Calculated properties

Pd₂In₃ (space group P3̄m1, No. 164) was studied in SCAN, where its volume per atom equals 19.7 Å³/atom.
ScPd (space group Pm-3m) was studied in PET-MAD (a learned potential that was trained on r²SCAN), at its own relaxed structure and not DFT's, where its volume per atom equals 17.9 Å³/atom. When it is measured, the volume is 17.69 Å³/atom (diffraction).
Within HSE06, inverse Heusler Fe₂CoGa is found to have a volume per atom of 12.9 Å³/atom. In experiments on Fe2CoGa (Fm-3m), the volume is 11.99 Å³/atom (diffraction).
Within rev-vdW-DF2, InAlP₂ (space group I4̄2d, No. 122) is found to have a volume per atom of 23.1 Å³/atom.
Within revPBE, Cs₂Sb (space group Pnma, No. 62) (remark: it relaxed far from the starting structure) is found to have a volume per atom of 54.7 Å³/atom. Experiment gives it a volume of 46.27 Å³/atom (diffraction).
Within RPBE, CaC2-type CeC₂ is found to have a volume per atom of 15.4 Å³/atom. As measured, it has a volume of 16.21 Å³/atom (diffraction).
α-Cd₃As₂ (space group I4₁/acd, No. 142) was studied in PET-MAD (a learned potential that was trained on r²SCAN), at its own relaxed structure and not DFT's, where its volume per atom equals 25.8 Å³/atom. In experiments on it, the volume is 25.36 Å³/atom (100 K, diffraction).
rock-salt ThN (space group Fm3̄m, No. 225) was studied in vdW-DF3-opt2, where its volume per atom equals 17.1 Å³/atom. Measurements on it find a volume of 17.07 Å³/atom (diffraction).
Within BEEF-vdW, B2 IrAl (space group Pm3̄m, No. 221) is found to have a volume per atom of 13.8 Å³/atom.
Within optB86b-vdW, C16 Zr₂Ni is found to have a volume per atom of 18.0 Å³/atom. As measured, Zr2Ni (I4/mcm) has a volume of 18.47 Å³/atom (diffraction).
argyrodite Ag₈GeS₆ was studied in PBEsol (remark: it relaxed far from the starting structure), where its volume per atom equals 19.2 Å³/atom. In experiments on it, the volume is 19.99 Å³/atom (diffraction).
GdCd₄O(BO₃)₃ (space group Cm, No. 8) was studied in r²SCAN+rVV10, where its volume per atom equals 11.9 Å³/atom. In experiments on GdCd4O(BO3)3 (Cm), the volume is 12.04 Å³/atom (293 K, diffraction).